Computed values

compound; symmetry; system; theory; remark; result; expt.
Ti4Al2CN; P-3m1; -; DFT-PBEsol; -; electronic density of states near the Fermi level (within about 0.2 eV) 0.439 states/eV per atom; -
AuCu4Al5; Cm; (010) surface plane, slab thickness = 6.2 Å; BLYP; doubtful; electronic density of states near the Fermi level (within about 0.2 eV) 0.407 states/eV per atom; -
CuZnS2; P3m1; (11-20) surface plane, slab thickness = 5.6 Å; DFT-r2SCAN; -; electronic density of states near the Fermi level (within about 0.2 eV) 0.468 states/eV per atom; -
RuNi; C2/m; (100) surface, 8.3 Å film; DFT-PBE; -; electronic density of states near the Fermi level (within about 0.2 eV) 1.386 states/eV per atom; -
Li2PdGa; F-43m; (110) surface plane, slab thickness = 12.8 Å; WC; -; electronic density of states near the Fermi level (within about 0.2 eV) 0.431 states/eV per atom; -
Cu2ZnPbS4; I-4; (100) surface, 8.3 Å film; revPBE+D3(BJ); -; electronic density of states near the Fermi level (within about 0.2 eV) 0.480 states/eV per atom; -
TaWMoP3; P3m1; (11-20) surface plane, slab thickness = 9.7 Å; DFT-r2SCAN; -; electronic density of states near the Fermi level (within about 0.2 eV) 0.611 states/eV per atom; -
FeCo6; R-3m; (11-20) surface plane, slab thickness = 6.1 Å; DFT-PBEsol; -; "electronic density of states near the Fermi level (within about 0.2 eV) 1.153 states/eV per atom; degree of spin polarisation around EF -74.15 %; largest on-site spin moment 2.900 μ_B"; -
Zr4AuP; P4/mcc; (101) surface, 4.1 Å film; DFT-PBEsol; -; electronic density of states near the Fermi level (within about 0.2 eV) 1.051 states/eV per atom; -
AuTl2; I4/mcm; (101) surface plane, slab thickness = 8.9 Å; DFT-r2SCAN; -; electronic density of states near the Fermi level (within about 0.2 eV) 0.391 states/eV per atom; -
MnAu2; I4/mmm; -; DFT (LDA); -; "electronic density of states near the Fermi level (within about 0.2 eV) 0.309 states/eV per atom; Fermi velocity averaged over the Fermi surface 8.049 10⁵ m/s; degree of spin polarisation around EF -2.25 %; largest on-site spin moment 3.704 μ_B"; ordered moment = 3.6 μB (powder, for Mn, 0 K, neutron diffraction)
B2 NiMn; Pm-3m; (110) surface plane, slab thickness = 16.3 Å; DFT-PBEsol; -; "electronic density of states near the Fermi level (within about 0.2 eV) 0.702 states/eV per atom; degree of spin polarisation around EF -38.93 %; largest on-site spin moment 3.576 μ_B"; -
PdSi; P4/nmm; (001) surface plane, slab thickness = 10.1 Å; DFT-r2SCAN; doubtful; electronic density of states near the Fermi level (within about 0.2 eV) 0.215 states/eV per atom; -
Au; Im-3m; -; PBE+D3(BJ); doubtful; electronic density of states near the Fermi level (within about 0.2 eV) 0.279 states/eV per atom; -
VTaO4; Cmmm; -; DFT-PBEsol; -; "electronic density of states near the Fermi level (within about 0.2 eV) 0.518 states/eV per atom; degree of spin polarisation around EF 96.42 %; largest on-site spin moment 2.005 μ_B"; -
LiTa2S4; P-3m1; 2D slab, 2-layer; optB88-vdW; -; electronic density of states near the Fermi level (within about 0.2 eV) 0.377 states/eV per atom; -
Zr3NbC4; R-3m; -; DFT-PBE; -; electronic density of states near the Fermi level (within about 0.2 eV) 0.272 states/eV per atom; -
hexagonal NiS; -; -; DFT-PBE; -; "electronic density of states near the Fermi level (within about 0.2 eV) 0.629 states/eV per atom; Fermi velocity averaged over the Fermi surface 3.491 10⁵ m/s"; -
Ag2GeO3; Pmmn; (100) surface plane, slab thickness = 4.6 Å; DFT-PBEsol; -; electronic density of states near the Fermi level (within about 0.2 eV) 0.459 states/eV per atom; -
PdNiGe2; Pmn21; (100) surface plane, slab thickness = 7.1 Å; DFT-PBEsol; -; electronic density of states near the Fermi level (within about 0.2 eV) 0.456 states/eV per atom; -
ZrSeTe; P3m1; sheet, 1 layer; vdW-DF-C09; -; electronic density of states near the Fermi level (within about 0.2 eV) 0.236 states/eV per atom; -
WMo2; Fmmm; -; DFT (LDA); -; "electronic density of states near the Fermi level (within about 0.2 eV) 0.580 states/eV per atom; Fermi velocity averaged over the Fermi surface 7.391 10⁵ m/s"; -
Ag2CoSn; P4/nmm; (100) surface plane, slab thickness = 4.1 Å; DFT-PBEsol; -; electronic density of states near the Fermi level (within about 0.2 eV) 1.107 states/eV per atom; -
eta2-AlCu; -; -; DFT-PBEsol; -; electronic density of states near the Fermi level (within about 0.2 eV) 0.205 states/eV per atom; -
AgCuAl2; P-6m2; (11-20) surface, 4.3 Å film; r2SCAN+SOC; doubtful; electronic density of states near the Fermi level (within about 0.2 eV) 0.458 states/eV per atom; -
Si2CGe; P3m1; (11-20) surface plane, slab thickness = 5.2 Å; optB88-vdW; -; electronic density of states near the Fermi level (within about 0.2 eV) 0.525 states/eV per atom; -
MnAs; Pnma; -; DFT-PBE; -; "electronic density of states near the Fermi level (within about 0.2 eV) 0.553 states/eV per atom; degree of spin polarisation around EF -28.20 %; largest on-site spin moment 1.847 μ_B"; MnAs (P63/mmc): ordered moment = 3.3 μB (for Mn, 4 K, neutron diffraction)
rutile VO2; P42/mnm; (100) surface, 9.2 Å film; PBE+U; doubtful: the cells may be in different spin or electronic states, so their differences needn't come from the stated change; electronic density of states near the Fermi level (within about 0.2 eV) 0.254 states/eV per atom; -
TiCrSb2; -; slab model of the (10-10) surface, t ≈ 14 Å, outermost Sb atoms replaced with As; DFT-r2SCAN; doubtful; "electronic density of states near the Fermi level (within about 0.2 eV) 0.440 states/eV per atom; degree of spin polarisation around EF -12.80 %; largest on-site spin moment 3.091 μ_B"; -
Fe2ZrSi2; I4/mmm; (100) surface, 3.8 Å film; DFT (LDA); doubtful; electronic density of states near the Fermi level (within about 0.2 eV) 1.293 states/eV per atom; -
Ta2NbN3; P-62m; (10-10) surface plane, slab thickness = 18.0 Å; DFT-PBEsol; -; electronic density of states near the Fermi level (within about 0.2 eV) 0.311 states/eV per atom; -
AlFe; Pm-3m; -; DFT (LDA); -; "electronic density of states near the Fermi level (within about 0.2 eV) 1.137 states/eV per atom; Fermi velocity averaged over the Fermi surface 3.170 10⁵ m/s; degree of spin polarisation around EF -59.90 %; largest on-site spin moment 0.623 μ_B"; ordered moment = 0 μB (for Fe)